DFT results

HSE06@PBE gives Cl1 F1 Sn1 [P4/nmm] a computed smallest direct gap of 3.936 eV.
GW (G₀W₀@PBEsol) predicts that Hf1 N3 P1 [Amm2] has a computed smallest direct gap of 2.019 eV.
EAM (force field) predicts that Al2 Cu2 Ni1 [R3m] (remark: doubtful: it relaxed to a cell whose proportions differ from the given one's by over 8%) has an elastic constant C44 of 23.39 GPa, a Poisson's ratio (Hill average) of 0.358, a longitudinal speed of sound in a polycrystal of 4.386 km/s, a transverse speed of sound in a polycrystal of 2.062 km/s and an elastic Debye temperature of 288.9 K.
In experiments on unstrained InN (P63mc), the volume is 15.39 Å³/atom (diffraction). GGA-PBE predicts that rock-salt InN [Fm-3m] (-0.75% biaxial strain in the (001) plane) has a volume of 13 Å³/atom.
PBE+U predicts that spiroffite (Mn₂Te₃O₈) has a largest spin moment on one atom of 4.620 μB.
SCAN predicts that an isolated sheet of Bi2 S3 has an energy of formation of -0.3 eV/atom.
DFT-LDA predicts that Sc2Ta2Al3 [P6/mmm] (+1% biaxial strain in the (0001) plane, other dimensions held) has a density of states within about 0.2 eV of the Fermi level of 0.598 states/eV per atom.
GGA-PBE predicts that Al1 Ga5 N6 [R3] has a hole mass (harmonic mean over directions) of 0.451 m_e.